Computed values

DFT (LDA) run on Au3Cr [Pm-3m], 120° spin spiral finished: magnetic moment = 0.0 μB/atom
DFT-r2SCAN run on O3-lithium chromium oxide, alternating spin-up and spin-down (0001) planes finished: magnetic moment = 0.0 μB/atom
DFT-HSE06 run on Sn2CuNi8Co [P3m1] (remark: doubtful: the cell isn't fully relaxed) finished: magnetic moment = 0.6 μB/atom
r2SCAN+SOC run on Ni2UGe2 [I4/mmm] finished: magnetic moment = 0.1 μB/atom
PBEsol+U run on PuF3 [P63/mmc] finished: magnetic moment = 1.2 μB/atom
r2SCAN+SOC run on Ir2VAl [Fm-3m] finished: magnetic moment = 0.5 μB/atom
DFT-r2SCAN run on Mn4NiC2As [P-6m2] finished: magnetic moment = 1.4 μB/atom
DFT-PBEsol run on Ag2V3TiZr6 [I4mm] (remark: doubtful) finished: magnetic moment = 0.0 μB/atom
LDA+U run on WMnPbO6 [P312], ferromagnetic alignment finished: magnetic moment = 0.3 μB/atom
WC run on Ba2MoWO6 [Fm-3m] finished: magnetic moment = 0.1 μB/atom
DFT-HSE06 run on Co3Rh5 [P4/mmm] finished: magnetic moment = 1.5 μB/atom
DFT-r2SCAN run on ilmenite nickel titanate, -1% strain applied along the [0001] axis finished: magnetic moment = 0.4 μB/atom [measured: unstrained NiTiO3 (R-3): saturation moment per atom 0.446 μB (in a saturating field, 1.5 K, pulsed-field magnetisation)]
r2SCAN+rVV10 run on Bi2FeAlO6 [P4/mmm] finished: magnetic moment = 0.5 μB/atom
TASK run on Al3Ni2Mn [P4/mmm] finished: magnetic moment = 0.0 μB/atom
DFT-PBEsol run on Al3Co6Y2B [P-6m2], under uniaxial strain of -3% in the [0001] direction, other dimensions fixed (remark: doubtful) finished: magnetic moment = 0.0 μB/atom
DFT-HSE06 run on L12 Fe3Ge, ferromagnetic alignment finished: magnetic moment = 2.0 μB/atom [measured: Fe3Ge (cubic L1_2 (ε1), Pm-3m): saturation moment per atom 1.65 μB (0 K)]